[r²SCAN] monoclinic Na₂CuFeF₆ in P2₁/c, no. 14: largest spin moment on one atom = 3.930 μB
[PBE+U] tetragonal Li₂GdCu₉ in P4/mbm, no. 127: largest spin moment on one atom = 6.940 μB
[SCAN] monoclinic ordered Hf₀.₃₇₅Zr₀.₆₂₅Si in Pm, no. 6, at the lattice parameters of Hf₃Ti₅Si₈: density of states within about 0.4 eV of the Fermi level = 0.239 states/eV per atom
[GGA-PBEsol] rhombohedral InScZnO₄ in R3m, no. 160 (remark: doubtful): hole mass (harmonic mean over directions) = 2.010 m_e
[PBE+D3(BJ)] trigonal CrBr₂ in P-3m1, no. 164: energy of formation = -0.82 eV per atom [measured: CrBr2 (monoclinic, C2/m): formation enthalpy = -302.1 kJ/mol (298 K)]
[GGA-PBE] trigonal YScAl₂O₆ in P-3m1, no. 164: energy of formation = -3.24 eV per atom
[GFN1-xTB (tight binding)] AlAs, biaxial ε_∥ = +0.75%, (001) plane: volume = 21.8 Å³ per atom [measured: unstrained AlAs (F-43m): volume = 22.67 Å³/atom (diffraction)]
[GGA-PBE] tetragonal Pb₂FeNbO₆ in P4/mmm, no. 123, -1% axial strain in the [001] direction (remark: not the ground state): density of states within about 0.2 eV of the Fermi level = 0.283 states/eV per atom, spin polarisation near the Fermi level = -44.25 %, largest spin moment on one atom = 3.430 μB, energy relative to the unstrained cell = 0.614 meV/atom, uniaxial stress, positive in tension = -1.168 GPa [measured: unstrained PbFe0.5Nb0.5O3 (alloy, rhombohedral perovskite, R3): ordered moment = 0.8 μB (polycrystal, for Fe, 77 K, neutron diffraction)]
[MACE-MPA-0+D3(BJ) (machine-learned potential)] wurtzite ZnTe in P63mc: bulk modulus = 52 GPa [measured: ZnTe (F-43m): bulk modulus = 51 GPa]
[GGA-PBEsol] ZrSSe, two-dimensional (2D) nanosheet: mean distance to the nearest neighbour = 2.604 Å, height between the outermost atoms = 3.244 Å, lattice constant a = 3.580 Å, mean distance from the Zr site to its 6 nearest neighbours = 2.629 Å
[GGA-PBEsol] Ge2TiSnO6 in I4mm, at 6 GPa: calculated smallest direct gap = 2.589 eV
[GGA-PBEsol] hexagonal InGaAlN₃ in P6₃mc, no. 186 (remark: without LO-TO splitting): top optical phonon = 773 cm⁻¹
[mBJ] orthorhombic YScIn₂N₄ in Pmm2, no. 25, -0.8% axial strain in the [100] direction: mean electron mass = 0.29 electron masses
[MACE-MPA-0 (machine-learned potential)] Fe3GaN in Pm-3m: volume = 10.6 Å³ per atom
[SevenNet-0 (machine-learned potential)] tetragonal ordered Sc₀.₅Al₀.₅N in P4/mmm, no. 123, [100]–[001] shear strain: +4.5%: energy relative to the unstrained cell = 9.695 meV/atom, shear stress = 6.860 GPa
[GGA-PBEsol] monoclinic ordered PbGe₀.₅Si₂.₅ in Cm, no. 8, -3% axial strain in the [010] direction: density of states within about 0.2 eV of the Fermi level = 0.091 states/eV per atom, energy relative to the unstrained cell = 6.376 meV/atom, uniaxial stress, positive in tension = -2.813 GPa